First-principles data

1. orthorhombic perovskite BaZrS3: HSE06+D3 heat of formation -2.13 eV per atom
2. cubic NaClO3: HSE06 hybrid DFT static dielectric constant 5.4; vs experiment: static permittivity = 5.8 (NaClO3 structure, single crystal, 298 K)
3. tetragonal CaWO4: r²SCAN+rVV10 (remark: without LO-TO splitting) highest-frequency Γ mode without LO–TO splitting 927 1/cm; vs experiment: highest zone-centre phonon = 911 cm⁻¹ (room-temperature Raman scattering)
4. zinc-blende GaAs: HSEsol theoretical minimum vertical gap between the valence and conduction bands 1.42 eV; vs experiment: band gap = 1.42 eV (300 K, bulk)
5. Ti2Ga (P63/mmc): vdW-DF-cx net magnetic moment μ 0.00 μ_B/atom
6. gamma'-MoC (P63/mmc): BLYP G (polycrystalline average) 120 GPa, Young's modulus of a randomly oriented polycrystal 317 GPa, polycrystalline Poisson's ratio ν 0.324, C11 465 GPa, C12 141 GPa, C13 268 GPa; vs experiment: MoC (hexagonal): Poisson's ratio = 0.204
7. Cs2PdSe8 (I4_1/acd): RPBE heat of formation -0.49 eV per atom
8. ScF3 (Pm-3m): r²SCAN+D4 volume per atom 16.3 Å^3/atom; vs experiment: volume = 16.15 Å³/atom (300 K, diffraction)